| formula | symmetry | theory | remark | result | observed |
|---|---|---|---|---|---|
| LiFeO2 | P-4m2 | r2SCAN+U | - | magnetization M 0.0 μ_B/atom | - |
| Li2CoCl4 | Cmmm | PBEsol+DMFT at 600 K, paramagnetic | - | largest instantaneous local magnetic moment along one axis from DMFT 2.93 μ_B; maximum persistent local magnetic moment along one axis in the paramagnetic state (DMFT) 2.9 μ_B; paramagnetic bandgap E_g calculated with DMFT 4.5 eV | - |
| monoclinic SnCoBr₅F | P2₁ | r2SCAN+U | the magnetic order is undecided | magnetization M 0.0 μ_B/atom | - |
| PdPtAg2 | R-3m | r2SCAN+rVV10 | - | formation energy -0.1 eV per atom | - |
| monoclinic scandium chromium fluoride (ScCrF₆) | P2₁/c | r2SCAN+U | - | shear modulus 33.5 GPa; Young's modulus 65 GPa | - |
| hexagonal intermetallic U₂Hf | P6/mmm | DFT-r2SCAN | the magnetic order is undecided | maximum magnetic moment on an individual atom 0.93 μ_B; μ_0M_s 0.07 T; modulus of the electron spin polarization P(E_F) 9 %; lowest energy among non-FM spin configurations, referenced to FM -5.1 meV per magnetic atom | - |
| BaIrPtGe2 | P4/nmm | DFT-r2SCAN | - | magnetization M 0.0 μ_B/atom | - |
| AgCuS | Cmcm | DFT-HSE06 | - | calculated min. direct gap 1.97 eV | AgCuS (room-temperature orthorhombic (beta), Cmc21): band gap = 1.25 eV (powder, 300 K, diffuse reflectance) |